Task: estimate the PBE+D3(BJ) result for MgZnO2 (Pmn2_1) (+2% biaxial strain in the (001) plane).
Answer: hole conductivity effective mass (directional harmonic mean) 0.869 m_e

Q: What does LAK give for Ni3AgIn6 (P3m1)?
A: The DOS within ~0.2 eV of EF is 0.229 states/eV per atom.

Task: estimate the r2SCAN result for PtPdSi2 (Pmn2_1) (-1% biaxial strain in the (010) plane).
Answer: volume 15 Å³/atom

Task: estimate the r2SCAN result for RuFe (Pm-3m) (remark: doubtful).
Answer: enthalpy of formation 0.1 eV/atom

Task: estimate the LDA result for GaAl2N3 (P3m1) (P3m1 order with 33% unlike pairs).
Answer: enthalpy of formation -1.4 eV/atom

When YVO3 (phase not stated) is measured, the ordered moment is 1 μB (for V, C-type phase between 77 and 116 K, noncollinear, neutron scattering).
Q: What does PBEsol give for YVO3 (Imma)?
A: The DOS within ~0.2 eV of EF is 0.536 states/eV per atom, the degree of spin polarisation around EF is 98.99 % and the largest local magnetic moment (spin contribution) is 1.716 μB.

Task: estimate the MACE-MPA-0+D3(BJ) (machine-learned potential) result for La2GeCl2 (R-3m).
Answer: volume 29 Å³/atom

Experiment gives unstrained ZnSe (phase not stated) a band gap of 2.7 eV (300 K, direct; zincblende and wurtzite not distinguished).
Q: What does HSE06+D3(BJ) give for 6H-ZnSe (P63mc) (+3% uniaxial strain along [1-100])?
A: The calculated Eg is 2.4 eV.

Q: What does PW91 give for Ca2AuInO4 (P4/mmm)?
A: The calculated Eg is 0.0 eV.

Task: estimate the PBEsol result for MnFe3 (P4/mmm).
Answer: min. optical phonon freq. at Γ (imag. as negative) 210.3 cm-1

Task: estimate the PBEsol result for SbGaAlP3 (P3m1).
Answer: mass density 3.717 g/cm3, average nearest-neighbor distance 2.400 Å, cell length a 3.855 Å, lattice parameter c 10.81 Å and ⟨d⟩ from the Sb site to its 4 NNs 2.754 Å

In the lab, unstrained MgSiP2 (chalcopyrite, I-42d) shows a band gap of 2.34 eV (UV-vis-NIR transmittance).
Q: What does PBE give for chalcopyrite magnesium silicon diphosphide (I-42d) (+1.6% uniaxial strain along [001])?
A: The calculated Eg is 1.5 eV.

Q: What does PBEsol give for Ca6AuSiN2 (Fm-3m)?
A: The DOS within ~0.2 eV of EF is 0.582 states/eV per atom, the VRH shear modulus G is 40.56 GPa, the E_VRH is 99.49 GPa, the elastic stiffness c11 is 116.2 GPa, the elastic stiffness c12 is 32.89 GPa and the elastic stiffness c44 is 39.85 GPa.

Experimentally, NiF2 (P42/mnm) has a shear modulus of 45.2 GPa (single crystal, Voigt-Reuss-Hill average of measured single-crystal constants), an ordered moment of 2 μB (tetragonal, for Ni, 23 K), a Poisson's ratio of 0.331 (rutile, 300 K, Hill average from single-crystal elastic constants, ultrasonic pulse) and a longitudinal speed of sound of 6.147 km/s (rutile, 300 K, isotropic Hill average from single-crystal elastic constants, ultrasonic pulse).
Q: What does PBEsol give for rutile-type nickelous fluoride?
A: The VRH shear modulus G is 39.97 GPa, the E_VRH is 108.5 GPa, the largest local magnetic moment (spin contribution) is 1.614 μB, the Poisson's ratio (Hill) is 0.358 and the longitudinal wave velocity of the polycrystalline aggregate is 6.062 km s⁻¹.

Q: What does non-SCC DFTB (tight binding) give for alpha-quartz silicon(IV) oxide (P3_221) (+1% biaxial strain in the (0001) plane)?
A: The strain energy is 0.571 meV/atom and the avg. in-plane stress (+ = tension) is 0.729 GPa.

Q: What does LDA give for TiCr3Al2C2 (P3m1) (-2.4% uniaxial strain along [11-20])?
A: The DOS within ~0.2 eV of EF is 0.601 states/eV per atom.